Simulation summary

## K2O6IBr (#8)
DFT (PBEsol) results
remark: doubtful
mean nearest-neighbour distance: 1.980 angstrom

## half-Heusler LiZnN
vdW-DF-C09 results
remark: without LO-TO splitting
highest phonon wavenumber at q = 0 (without LO–TO splitting): 531 cm^-1

## CsH2SbO4 (#4), ε_biax = -1.5% in the (001) plane
DFT (PBE) results
remark: doubtful
directional harmonic mean hole mass ⟨1/mh*⟩⁻¹: 7.724 m0

## CsAg2In2As3 (#115), +1.5% (001) biaxial strain, out-of-plane dimension fixed
DFT (PBEsol) results
remark: without LO-TO splitting
highest phonon wavenumber at q = 0 (without LO–TO splitting): 187 cm^-1

## CdZnSeTe (#25)
DFT-LDA results
enthalpy of formation: -0.46 eV atom⁻¹

## ordered In0.5Ga0.5Te (#187)
PBE0 results
calculated minimum direct band gap: 1.602 eV

## Fe4Co (#166), ε_biax = -1.2% in the (0001) plane
EAM (force field) results
V/N: 11.4 Å3/atom

## Cs3ZnCl5 (#140), +0.5% uniaxial deformation along [100]
DFT (PBEsol) results
cell length c: 14.32 angstrom
density: 3.554 g/cm^3
mean nearest-neighbour distance: 2.783 angstrom
minimum first-shell distance around Cs: 3.386 angstrom
first-shell Cs bond distance (max.): 3.788 angstrom
mean transverse strain ε_trans: -0.148 %
measured: unstrained Cs3ZnCl5 (I4/mcm): a = 9.242, c = 14.493 Å (292 K, diffraction)